Crystal & Symmetry & System & Theory & Remark & Highest Γ-point phonon frequency [cm-1] & experiment \\
\hline
rhombohedral IrCr$_3$Zr$_2$ & R$\bar{3}$m, rhombohedral & - & hybrid DFT (HSE06) & without LO-TO splitting & 326 & - \\
NaAg4Cl5 & I4/mmm & +0.75% uniaxial strain along [001] & PET-MAD-S 1.6+D3(BJ) (machine-learned potential) & without LO-TO splitting & 204 & - \\
NaCa2SbO & P4/mmm & - & DFT (LDA) & without LO-TO splitting & 382 & - \\
orthorhombic Nb$_4$CN$_3$ & Amm2, orthorhombic & - & DFT-PBEsol & without LO-TO splitting & 684 & - \\
monoclinic ThLaN$_2$I & P2$_1$/m, monoclinic & - & HISS+SOC & without LO-TO splitting & 631 & - \\
rhombohedral HfSn$_2$SiO$_6$ & R3, rhombohedral & biaxially strained by -3% in the (0001) plane, cell otherwise fixed & r²SCAN+rVV10 & without LO-TO splitting & 754 & - \\
monoclinic IrClBr$_3$ & Cc, monoclinic & - & rVV10 & doubtful; without LO-TO splitting & 318 & - \\
orthorhombic WMg$_3$N$_3$ & Cmcm, orthorhombic & - & DFT-PBEsol & without LO-TO splitting & 798 & - \\
monoclinic Al$_3$Zr$_6$CN$_2$ & C2/m, monoclinic & - & DFT (r2SCAN) & without LO-TO splitting & 594 & - \\
NaCl-type GaTe & - & under biaxial strain of +0.75% in the (001) plane & hybrid DFT (HSE06) & without LO-TO splitting & 104 & unstrained GaTe (C2/m): highest zone-centre phonon = 284 cm⁻¹ (Raman scattering) \\
trigonal ordered CrS$_{1.5}$Se$_{0.5}$ & P3m1, trigonal & - & LDA+U & without LO-TO splitting & 516 & - \\
InGaPSb & P3m1 & - & SevenNet-l3i5 (machine-learned potential) & without LO-TO splitting & 330 & - \\
KTaN2 & I-42d & - & PET-MAD-S 1.6+D3(BJ) (machine-learned potential) & without LO-TO splitting & 939 & - \\
marcasite FeTe$_2$ & - & pressure: 3 GPa & PET-OMAD-S (machine-learned potential) & without LO-TO splitting & 279 & - \\
TaTe4 & P4/mcc & +1.6% uniaxial strain along [001], other dimensions held & optB88-vdW & without LO-TO splitting & 169 & - \\
monoclinic AgAuSb$_4$ & P2/m, monoclinic & - & PET-OMAD-S (machine-learned potential) & without LO-TO splitting & 133 & - \\